Simulation summary

formula, space group, method, remark, magnetic moment per atom [Bohr magnetons per atom], measured
Pd₅Fe₂, I4/mmm, DFT-r2SCAN, the magnetic order is undecided, 1.14, -
GaN, -, r²SCAN+rVV10, -, 0.00, -
Sn₂AgSr₃, Pnma, DFT-r2SCAN, -, 0.00, -
CsDy(C₂O₄)(SO₄)·H₂O, P2₁/c, DFT-r2SCAN, 4f moments left out, 0.00, -
NbScP, Pnma, DFT-r2SCAN, -, 0.00, -
Ta₂Ca₂O₇, Fd-3m, DFT-r2SCAN, -, 0.00, -
Gd2MoO6, C2/c, r²SCANh, the magnetic order is undecided, 0.00, -
GaY, Cmcm, DFT-r2SCAN, -, 0.12, -
Hg₃AuK, Cmcm, DFT-r2SCAN, -, 0.00, -
tetragonal YC2, I4/mmm, DFT-r2SCAN, -, 0.00, -
Fe₁₀ScSi₂, Immm, DFT-r2SCAN, -, 1.81, -
In15AlSb16, Cm, r²SCAN+rVV10, -, 0.00, -
α-V₂CoO₆, -, r²SCAN+U, the magnetic order is undecided, 0.00, "saturation moment per atom = 0.5 μB (powder, in a saturating field, 2 K, SQUID-VSM)"
YCo2GeC, Cmcm, DFT-r2SCAN, -, 0.00, -
Ti₄N, Pmna, DFT-r2SCAN, -, 0.00, -
Zr₂Cl, P-3m1, DFT-r2SCAN, the magnetic order is undecided, 0.00, -
SrV3O6, Immm, DFT-r2SCAN, the magnetic order is undecided, 0.20, -
ScBr₃, R-3, r²SCAN+rVV10, -, 0.00, -
CaRb₂H₄, I4/mmm, DFT-r2SCAN, -, 0.00, -
Sb3S2, R-3m, r²SCAN+rVV10, -, 0.00, -
Hg3TeSe2, Cc, DFT-r2SCAN, -, 0.00, -
SrMn₂P₂O₈, P-1, r²SCAN+U, -, 0.00, -
AuCu3-type In₃Y, Pm-3m, DFT-PBEsol, -, 0.00, -
InSbO₄, Cmmm, HSE06+D3, -, 0.00, -